Al$_3$P$_2$As [P-3m1] / PET-OMAD-S (machine-learned potential) / elastic constant C44 63.29 GPa / Poisson's ratio (Hill average) 0.291 / longitudinal speed of sound in a polycrystal 6.565 km/s / transverse speed of sound in a polycrystal 3.561 km/s / elastic Debye temperature 463.9 K
HfTa$_2$N$_3$ [P-3m1] / PET-MAD-S 1.6 (machine-learned potential) / elastic constant C44 166.9 GPa / Poisson's ratio (Hill average) 0.326 / longitudinal speed of sound in a polycrystal 5.135 km/s / transverse speed of sound in a polycrystal 2.607 km/s / elastic Debye temperature 391.3 K
B2 rhodium aluminide / DFT (PBE) / elastic constant C44 109.2 GPa / Drude plasma energy (mean over directions) 4.859 eV / resistivity times mean free path, ρλ (mean over directions) 17.03 10⁻¹⁶ Ω m² / Poisson's ratio (Hill average) 0.298 / longitudinal speed of sound in a polycrystal 6.318 km/s / transverse speed of sound in a polycrystal 3.386 km/s
Sc5AlN6 [R3] / MACE-MPA-0 (machine-learned potential) (remark: doubtful) / elastic constant C44 123.8 GPa / Poisson's ratio (Hill average) 0.306 / longitudinal speed of sound in a polycrystal 8.421 km/s / transverse speed of sound in a polycrystal 4.456 km/s / elastic Debye temperature 632.5 K
SrCa2F6 [P-3m1] / SevenNet-l3i5 (machine-learned potential) / elastic constant C44 40.07 GPa / Poisson's ratio (Hill average) 0.308 / longitudinal speed of sound in a polycrystal 5.878 km/s / transverse speed of sound in a polycrystal 3.095 km/s / elastic Debye temperature 418.8 K
Cd2SeS [P-4m2] / Stillinger-Weber (force field) / elastic constant C44 40.78 GPa / Poisson's ratio (Hill average) 0.240 / longitudinal speed of sound in a polycrystal 4.447 km/s / transverse speed of sound in a polycrystal 2.600 km/s / elastic Debye temperature 288.9 K
SnPb3Te4 [R3m] / PET-OMat-S (machine-learned potential) / elastic constant C44 17.84 GPa / Poisson's ratio (Hill average) 0.302 / longitudinal speed of sound in a polycrystal 2.547 km/s / transverse speed of sound in a polycrystal 1.355 km/s / elastic Debye temperature 137.4 K
TaSi7C8 [P3m1] / PET-OMat-S (machine-learned potential) / elastic constant C44 62.54 GPa / Poisson's ratio (Hill average) 0.260 / longitudinal speed of sound in a polycrystal 8.943 km/s / transverse speed of sound in a polycrystal 5.092 km/s / elastic Debye temperature 758.6 K
hexagonal-diamond Ge [P63/mmc] / DFT (PBEsol) (remark: doubtful) / elastic constant C44 37.83 GPa / Poisson's ratio (Hill average) 0.216 / Vickers hardness (empirical estimate) 7.158 GPa / longitudinal speed of sound in a polycrystal 4.989 km/s / transverse speed of sound in a polycrystal 3.003 km/s / elastic Debye temperature 348.0 K; vs expt.: Ge (Fd-3m): Poisson's ratio = 0.26 (296 K), microindentation hardness = 800 kgf/mm² (single crystal), longitudinal speed of sound = 5.41 km/s, transverse speed of sound = 3.1 km/s (293 K); Ge (phase not stated): Debye temperature = 374 K (low-temperature value)
Hg3SSeTe [P3m1] / SevenNet-0 (machine-learned potential) / elastic constant C44 7.09 GPa / Poisson's ratio (Hill average) 0.399 / longitudinal speed of sound in a polycrystal 2.596 km/s / transverse speed of sound in a polycrystal 1.064 km/s / elastic Debye temperature 113.5 K
Ti$_3$Ta$_3$Al$_2$C$_4$ [P-3m1] / MACE-MPA-0 (machine-learned potential) / elastic constant C44 128.0 GPa
YTi$_2$TaO$_8$ [I-4m2] / MACE-MPA-0 (machine-learned potential) / elastic constant C44 8.76 GPa / Poisson's ratio (Hill average) 0.408
RbYS$_2$ [R-3m] / PET-MAD-S 1.6 (machine-learned potential) / elastic constant C44 27.15 GPa / Poisson's ratio (Hill average) 0.234 / longitudinal speed of sound in a polycrystal 4.707 km/s / transverse speed of sound in a polycrystal 2.774 km/s / elastic Debye temperature 303.4 K
Mn$_6$CuAl [P4/mmm] / MACE-MPA-0 (machine-learned potential) / elastic constant C44 101.1 GPa / Poisson's ratio (Hill average) 0.274 / longitudinal speed of sound in a polycrystal 5.282 km/s / transverse speed of sound in a polycrystal 2.947 km/s / elastic Debye temperature 421.3 K
Hg$_3$S$_2$Te [P3m1] / SevenNet-0 (machine-learned potential) / elastic constant C44 6.90 GPa / Poisson's ratio (Hill average) 0.397 / longitudinal speed of sound in a polycrystal 2.665 km/s / transverse speed of sound in a polycrystal 1.103 km/s / elastic Debye temperature 119.3 K
SiSn [P6$_3$mc] / optB88-vdW / elastic constant C44 28.98 GPa / Poisson's ratio (Hill average) 0.231 / Vickers hardness (empirical estimate) 5.485 GPa / longitudinal speed of sound in a polycrystal 4.868 km/s / transverse speed of sound in a polycrystal 2.880 km/s / elastic Debye temperature 313.4 K
wurtzite GaSb [P63mc] / DFT (PBEsol) / elastic constant C44 24.23 GPa / Poisson's ratio (Hill average) 0.253 / Vickers hardness (empirical estimate) 4.535 GPa / longitudinal speed of sound in a polycrystal 4.036 km/s / transverse speed of sound in a polycrystal 2.322 km/s / elastic Debye temperature 251.2 K; vs expt.: GaSb (F-43m): Poisson's ratio = 0.248 (isotropic average of measured elastic constants), longitudinal speed of sound = 4.26 km/s (298 K), transverse speed of sound = 2.52 km/s, Debye temperature = 266 K; GaSb (sphalerite, F-43m): Knoop hardness = 4.48 GPa (varies by 0.27 GPa with indenter orientation)
Al2PAs [R3m] / PET-OMat-S (machine-learned potential) / elastic constant C44 37.81 GPa / Poisson's ratio (Hill average) 0.257 / Vickers hardness (empirical estimate) 6.449 GPa / longitudinal speed of sound in a polycrystal 6.605 km/s / transverse speed of sound in a polycrystal 3.777 km/s / elastic Debye temperature 444.8 K
WSSe [P-3m1] / MACE-MPA-0+D3(BJ) (machine-learned potential) / elastic constant C44 6.42 GPa / Poisson's ratio (Hill average) 0.283
B4SbAs2P [P-42m] / GFN1-xTB (tight binding) / elastic constant C44 136.4 GPa
Na$_2$NbBiO$_6$ [R3] / MACE-MPA-0 (machine-learned potential) / elastic constant C44 22.72 GPa / Poisson's ratio (Hill average) 0.295 / longitudinal speed of sound in a polycrystal 4.591 km/s / transverse speed of sound in a polycrystal 2.473 km/s / elastic Debye temperature 339.3 K
copper [Fm-3m] / rev-vdW-DF2 / elastic constant C44 79.75 GPa / Poisson's ratio (Hill average) 0.343 / longitudinal speed of sound in a polycrystal 4.967 km/s / transverse speed of sound in a polycrystal 2.428 km/s / elastic Debye temperature 355.3 K; vs expt.: C44 = 75 GPa (from elastic measurements), Poisson's ratio = 0.35 (fcc), longitudinal speed of sound = 5.01 km/s (298 K), transverse speed of sound = 2.325 km/s (polycrystal, 295 K), Debye temperature = 315 K (3-layer polytype, calorimetric, fitted where Cm = half of 3R)
cubic perovskite yttrium orthoaluminate / DFT (PBE) / elastic constant C44 146.6 GPa / Poisson's ratio (Hill average) 0.222 / longitudinal speed of sound in a polycrystal 8.511 km/s / transverse speed of sound in a polycrystal 5.090 km/s / elastic Debye temperature 772.3 K; vs expt.: YAlO3 (perovskite structure, Pnma): longitudinal speed of sound = 8.12 km/s (polycrystal), transverse speed of sound = 4.57 km/s (polycrystal)
Pb$_5$C$_4$Ge [R3m] / PET-MAD-S 1.6 (machine-learned potential) / elastic constant C44 24.08 GPa
Fe$_2$PtNi [R-3m] / SevenNet-0 (machine-learned potential) / elastic constant C44 31.54 GPa / Poisson's ratio (Hill average) 0.405 / longitudinal speed of sound in a polycrystal 4.595 km/s / transverse speed of sound in a polycrystal 1.833 km/s / elastic Debye temperature 262.9 K
RhIrAl$_2$ [P4/mmm] / MACE-MPA-0 (machine-learned potential) / elastic constant C44 125.4 GPa / Poisson's ratio (Hill average) 0.297 / longitudinal speed of sound in a polycrystal 5.922 km/s / transverse speed of sound in a polycrystal 3.181 km/s / elastic Debye temperature 443.4 K
HgCd$_2$S$_2$Se [P3m1] / vdW-DF-cx / elastic constant C44 10.70 GPa / Poisson's ratio (Hill average) 0.391 / longitudinal speed of sound in a polycrystal 3.508 km/s / transverse speed of sound in a polycrystal 1.487 km/s / elastic Debye temperature 167.0 K
VFeSb [F-43m], on the lattice of NbFeSb / DFT-LDA / elastic constant C44 32.66 GPa / Poisson's ratio (Hill average) 0.338 / longitudinal speed of sound in a polycrystal 5.101 km/s / transverse speed of sound in a polycrystal 2.522 km/s / elastic Debye temperature 328.9 K
Pd [Fm-3m] / LAK / elastic constant C44 47.16 GPa / Poisson's ratio (Hill average) 0.409 / longitudinal speed of sound in a polycrystal 3.903 km/s / transverse speed of sound in a polycrystal 1.532 km/s / elastic Debye temperature 203.8 K; vs expt.: C44 = 71.6 GPa (fcc), Poisson's ratio = 0.39 (polycrystal, 295 K), longitudinal speed of sound = 4.64 km/s (cubic, 0 K), transverse speed of sound = 1.958 km/s (298 K, quasi-isotropic), Debye temperature = 275 K (fcc, 298 K, calorimetric)
AlIn$_3$PSb$_3$ [R3m], on the lattice of AlIn3AsSb3 / PET-OMat-S+D3(BJ) (machine-learned potential) / elastic constant C44 19.09 GPa / Poisson's ratio (Hill average) 0.273 / longitudinal speed of sound in a polycrystal 3.825 km/s / transverse speed of sound in a polycrystal 2.136 km/s / elastic Debye temperature 223.6 K
TiMoRu$_2$ [P4/mmm] / PET-OMat-S (machine-learned potential) / elastic constant C44 121.2 GPa
Ni$_9$GaAl$_2$ [P4/mmm] / SevenNet-l3i5 (machine-learned potential) / elastic constant C44 104.9 GPa